r2SCAN meta-GGA gives Sn3As4 (P-43m) (at 2 GPa) a mean atomic volume of 27 Å³ per atom.
DFT (PBEsol) predicts that the holmium nickel boride HoNi3B2 (P6/mmm) (remark: not the ground state) has a heat of formation of -0.5 eV/atom.
HSEsol gives an atomically thin sheet of BiGeSbTe4 (isotropic in-plane strain of +1.2%) (remark: doubtful) an electron affinity of 5.2 eV.
r2SCAN meta-GGA gives Al6Ba4O12S (I-43m) a heat of formation of -3.3 eV/atom.
DFT (PBEsol) gives the sodium bismuth sulfide NaBiS2 (R-3m) a me* of 0.23 m_e.
r²SCAN+D3(BJ) predicts that HNbSSe (R3m) (ε_[11-20] = -4.5%, uniaxial) has an orientationally averaged effective hole mass (harmonic average) of 0.685 m_e, a strain energy Es of 23.00 meV per atom and a σ_uniaxial (tensile > 0) of -10.82 GPa.
DFT-LDA predicts that SbS (P-3m1) (+1% biaxial strain in the (0001) plane) has a strain energy Es of 1.472 meV per atom and a mean in-plane normal stress in the tension-positive convention of 0.949 GPa.
r²SCAN+rVV10 predicts that Nb2Re2S7Te (Pm) (ε_[010] = +1.5%, uniaxial) has an orientationally averaged effective hole mass (harmonic average) of 1.036 m_e.
DFT (PBEsol) predicts that AlBi3Ga3P (Pmm2) (remark: without LO-TO splitting) has a highest phonon wavenumber at q = 0 (without LO–TO splitting) of 344 1/cm.
HSE06 hybrid DFT gives the lutetium scandium silicide LuScSi2 (Amm2) a calculated band-gap energy of 0.0 eV.
SCAN predicts that W2RuAg (P4/mmm) has a heat of formation of 0.5 eV/atom.
DFT-LDA predicts that the barium cadmium oxide Ba2CdO3 (Pnma) has a me* of 0.34 m_e.
optB88-vdW predicts that intermetallic Ag7Cu (I4/mmm) (remark: doubtful: it includes the strain energy of another functional's geometry) has a heat of formation of 0.1 eV/atom.
HSE06 hybrid DFT predicts that the palladium nickel silicide Pd2NiSi4 (C2/m) has a heat of formation of -0.4 eV/atom.
r2SCAN meta-GGA gives Ru7PtNi2 (P3m1) a calculated band-gap energy of 0.0 eV.
Experiment gives SnS0.75Se0.25 (alloy, orthorhombic, Pnma) a smallest direct gap of 1.2 eV (film, UV-Vis transmission). r²SCAN+rVV10 gives S3SeSn4 (Pmm2) a calculated band-gap energy of 0.3 eV.
DFT (PBEsol) gives Cu4Ge2MnNiS8 (Amm2) a cell parameter a of 7.438 Å, a unit cell dimension b of 7.444 Å, a lattice constant c of 10.29 Å, a density of 4.487 g/cm³ and an avg. NN distance rNN of 2.242 Å.
r2SCAN meta-GGA predicts that intermetallic ScRhIn5 (P4/mmm) (ε_[100] = -0.5%, uniaxial) has a calculated band-gap energy of 0.0 eV.
MACE-MPA-0 (machine-learned potential) gives the potassium sodium tantalum oxide K2NaTa3O9 (P-3m1) a mean atomic volume of 13 Å³ per atom.
DFT (PBEsol) predicts that OPtS2Sr (Cmcm) has a heat of formation of -1.1 eV/atom.
r2SCAN meta-GGA predicts that intermetallic Fe5Pt2PdNi2 (P4/mmm) (-2.4% (100) biaxial strain) has a net magnetic moment μ of 1.7 Bohr magnetons per atom.
DFT (PBEsol) gives Al2La6NO (Fm-3m) (under biaxial strain of -3% in the (110) plane, other dimensions fixed) a strain energy Es of 26.31 meV per atom and a mean in-plane normal stress in the tension-positive convention of -5.855 GPa.
HSE06 hybrid DFT gives the lithium silver chromium oxide LiAgCrO4 (I-4) (fixed LiAgMoO4 cell) a calculated band-gap energy of 3.0 eV.
r2SCAN meta-GGA gives the calcium copper arsenide CaCu6As2 (P4/mmm) (sheared by +2.25% between the [110] and [001] axes) (remark: doubtful: the k-mesh, or the interpolation on it, may be too coarse) a strain energy Es of 0.100 meV per atom and a σ_shear of 0.247 GPa.